monoclinic Pb2SnCd3As3Sb3 (space group Cm, monoclinic) / r²SCAN / electronic DOS in a window of about ±0.4 eV centered on the Fermi energy: 0.137 states/eV per atom / isotropic shear modulus μ (Hill approximation): 16.50 GPa / Hill Young's modulus E_H: 43.77 GPa / Poisson's ratio ν_H in the Hill approximation: 0.327 / longitudinal acoustic velocity (polycrystalline average): 3.212 km s⁻¹ / polycrystalline shear wave velocity: 1.630 km s⁻¹
Cd3Zn5S6Te2 (space group P3m1), +0.8% biaxial strain in the (0001) plane / HSE / calculated minimum direct band gap: 1.202 eV / strain energy per atom: 1.063 meV atom⁻¹ / mean in-plane stress σ_∥ (positive = tensile): 0.871 GPa
hexagonal MnCo3 (space group P-6m2, hexagonal), on the lattice of Co3Pt / r²SCAN+rVV10 / electronic DOS in a window of about ±0.2 eV centered on the Fermi energy: 0.911 states/eV per atom / Fermi velocity averaged over the Fermi surface: 2.730 10⁵ m/s / electron spin polarization in an energy window around E_F: -68.18 % / maximum local spin moment: 3.578 μ_B [experiment: unstrained Co0.75Mn0.25 (alloy, Fm-3m): ordered moment = 0.6 μB (for Co, average moment)]
orthorhombic CuO (space group Cmce, orthorhombic), -0.5% uniaxial strain along [100] / r²SCAN / electronic DOS in a window of about ±0.2 eV centered on the Fermi energy: 0.594 states/eV per atom / strain energy per atom: 0.192 meV atom⁻¹ / uniaxial stress (+ tensile, − compressive): -1.411 GPa